First-principles data

1. AgCo2Cu2In (P3m1): PBEsol magnetic moment 0.36 μB/atom
2. CoInMn2N (P4/mmm), +2% biaxial strain in the (001) plane: MN15-L electronic density of states near the Fermi level (within about 0.2 eV) 0.486 states/eV per atom, spin polarisation near the Fermi level -48.72 %, maximum spin magnetic moment on a single atom 3.602 Bohr magnetons
3. dipotassium hexaiodoplatinate (P4/mnc): PBEsol calculated bandgap energy 0.85 eV; vs experiment: optical gap 1.36 eV (powder)
4. cobalt monoboride (Pnma): PET-MAD-S 1.6 (machine-learned potential) average volume per atom 7.5 A^3/atom; vs experiment: volume 7.86 Å³/atom (diffraction)
5. Pb2Hg2STe3 (C2/m): MACE-MPA-0 (machine-learned potential) (remark: without LO-TO splitting) highest-frequency Γ mode without LO–TO splitting 179 cm-1
6. xenon (Fm-3m), at 4.5 GPa: revTPSS mh* (harmonic average over directions) 0.805 m₀
7. EuGaNi2 (P6_3/mmc): r2SCAN magnetic moment 1.75 μB/atom
8. NbS4Se4W3 (Imm2), +3% uniaxial strain along [001]: r2SCAN+rVV10+SOC electronic density of states near the Fermi level (within about 0.4 eV) 0.290 states/eV per atom
9. MoSe4Sr (I4_1/amd): optB88-vdW average volume per atom 32.5 A^3/atom
10. AlMo4W (C2/m), +2% biaxial strain in the (001) plane: HSE06 calculated bandgap energy 0.00 eV
11. TaN (P63mc): PBEsol (remark: doubtful) ⟨vF⟩ 3.056 10⁵ m/s
12. BaSrTe2 (P4/mmm): r2SCAN Hill shear modulus 19.76 GPa, isotropic Young's modulus in the Voigt–Reuss–Hill (VRH) scheme 49.31 GPa, elastic constant C11 57.39 GPa, elastic constant C12 30.04 GPa, elastic constant C13 10.27 GPa
13. CdCu4S5 (I-4): MACE-MPA-0 (machine-learned potential) elastic constant C44 33.02 GPa, ν (Hill average) 0.370, polycrystalline longitudinal elastic wave velocity vl 4.636 km s⁻¹, S-wave velocity of the polycrystalline material 2.108 km s⁻¹, Debye temperature (elastic) 263.6 K
14. AuO6ScSr2 (Fm-3m): r2SCAN calculated bandgap energy 1.89 eV
15. Al3Ga5P8 (Amm2): HSE06 calculated lowest direct band-gap energy E_dir 2.296 eV
16. Y4CoCuS2 (Amm2), +3% biaxial strain in the (001) plane: LDA electronic density of states near the Fermi level (within about 0.2 eV) 0.645 states/eV per atom
17. Al2In2PSb3 (P4mm): PET-OMAD-S (machine-learned potential) formation energy per atom 0.04 eV per atom
18. CdPbSe6Sn4 (C2/m): MS-B86bl (remark: doubtful: the gap is so narrow that the bands may be inverted) me* 0.20 m₀
19. Fe2Ga5InLu8 (I4/mmm): r2SCAN+rVV10 average volume per atom 20.0 A^3/atom
20. NbTa8V5 (Pm), -3% uniaxial strain along [100]: PBEsol electronic density of states near the Fermi level (within about 0.4 eV) 1.425 states/eV per atom, energy difference ΔE with respect to the unstrained lattice 5.894 meV atom⁻¹, stress along the uniaxial loading direction (positive for tension) -3.582 GPa
21. silicon(IV) selenide (P2_1/c), -3% uniaxial strain along [010]: HSE06 calculated lowest direct band-gap energy E_dir 3.218 eV, energy difference ΔE with respect to the unstrained lattice 1.423 meV atom⁻¹, stress along the uniaxial loading direction (positive for tension) -0.576 GPa
22. Al8As4PSb3 (R3m), on the lattice of Ga8PAs4Sb3: PBEsol me* 0.35 m₀
23. AsBa (P6_3/mmc): vdW-DF-C09 formation energy per atom -1.13 eV per atom
24. Cu4S6SeTe (P1): r2SCAN calculated density 4.624 g/cc, mean nearest-neighbor separation 2.279 Å, lattice constant a 6.272 Å, b lattice parameter 6.275 Å, cell parameter along the c axis 7.195 Å, avg. NN distance at the Cu site (4 neighbors) 2.321 Å